lanthanum zirconium oxide (La2Zr2O7) in Fd-3m | PET-MAD-S 1.6 (machine-learned potential) | volume 14.3 Å³ per atom; vs measured: volume = 14.26 Å³/atom (diffraction)
GaAl2PAs2 in I-4m2 | PET-MAD-S 1.6 (machine-learned potential) | G_Hill 42.02 GPa | Young's modulus (Voigt–Reuss–Hill average) 104.9 GPa | C11 133.4 GPa | C12 24.41 GPa | C13 50.79 GPa | C33 106.7 GPa
rock-salt titanium(III) nitride in Fm-3m, +1.5% uniaxial strain along [110] | DFT (PBE) | volume 9.7 Å³ per atom; vs measured: unstrained TiN (Fm-3m): volume = 9.49 Å³/atom (diffraction)
TiNi4As2 in P42/mnm, -1.5% uniaxial strain along [110] | DFT (PBEsol) | volume 12.4 Å³ per atom
ordered Ge0.5Sn0.5Si2N4 in P1 | vdW-DF-C09 (remark: doubtful: it includes the strain energy of another functional's geometry) | enthalpy of formation -0.86 eV atom⁻¹
LiRuN in P63mc, +2.4% biaxial strain in the (0001) plane, other dimensions held | DFT (PBE) | min. optical phonon freq. at Γ (imag. as negative) 50.13 cm-1
Si8CGe7 in C2, +0.75% biaxial strain in the (001) plane | DFT (LDA) | hole conductivity effective mass (directional harmonic mean) 0.207 m_e
PbSe, sheet | hybrid DFT (HSE06) | calculated E_g 1.67 eV
ordered MoS0.5Se1.5, two-dimensional (2D) nanosheet | GFN1-xTB (tight binding) | calculated E_g 1.28 eV
LaScInN3 in Imm2 | DFT (PBE) | volume 15.4 Å³ per atom
MgBi2TiO6 in R-3, +1.5% biaxial strain in the (0001) plane, other dimensions held | hybrid DFT (HSE06) | calculated E_g 3.76 eV
HfGe2SiO8 in Cmmm, +3.6% uniaxial strain along [010] | GLLB-SC | hole conductivity effective mass (directional harmonic mean) 2.570 m_e
beta-copper monochloride | DFT (PBEsol) | length of lattice vector a 3.715 Å | unit cell dimension c 6.187 Å | D_calc 4.447 g/cc | avg. NN distance r_NN 2.272 Å | shortest interatomic distance involving Cu 2.272 Å; vs measured: a = 3.91, c = 6.42 Å (wurtzite, 298 K); CuCl (phase not stated): density = 4.14 g/cm³ (cubic crystals)
BaHfTi2O7 in Imma, at 16 GPa | r2SCAN+rVV10 (remark: doubtful: the result may have an error that comes from the set-up or the analysis) | CBM effective mass 0.89 m_e
Ru3Co in Imm2 | MACE-MPA-0 (machine-learned potential) | enthalpy of formation 0.10 eV atom⁻¹
KBr, sheet | DFT (PBEsol) | min. optical phonon freq. at Γ (imag. as negative) 32.66 cm-1
LaYSc2O6 in Cm, +1.5% uniaxial strain along [100] | DFT (LDA) | hole conductivity effective mass (directional harmonic mean) 1.678 m_e | E(ε) − E(0) 1.317 meV/atom | uniaxial normal stress (compression negative) 2.174 GPa
Au3Cu3Sn5Bi in P3m1, +2.4% biaxial strain in the (0001) plane | DFT (r2SCAN) | strain perpendicular to the (0001) plane -1.507 %
CuZr in Pm-3m, -1.6% uniaxial strain along [110] | DFT (PBEsol) (remark: doubtful) | mean lateral strain ε_lat 0.654 %
fcc aluminium | DFT (PBE) | D_calc 2.718 g/cc | avg. NN distance r_NN 2.857 Å | length of lattice vector a 4.040 Å | mean distance between the aluminum site and the 12 closest atoms 2.857 Å; vs measured: density = 2.7 g/cm³ (cubic, 293 K), a = 4.049 Å (cubic, 300 K)
SnPbGe2 in Cm | DFT (r2SCAN) | mean distance between the lead site and the 4 closest atoms 2.723 Å
ordered PbS0.375Se0.625 in Pm | DFT (PBEsol) (remark: doubtful: the gap is so narrow that the bands may be inverted) | CBM effective mass 0.12 m_e
6H-ZnS in P63mc, +1.6% biaxial strain in the (0001) plane | DFT (PBEsol) | E(ε) − E(0) 4.415 meV/atom | average in-plane stress (σ_xx + σ_yy)/2 (tensile > 0) 2.418 GPa
epsilon-indium(II) selenide in P-6m2, +2% biaxial strain in the (0001) plane | PBE+D3(BJ) | volume 29.7 Å³ per atom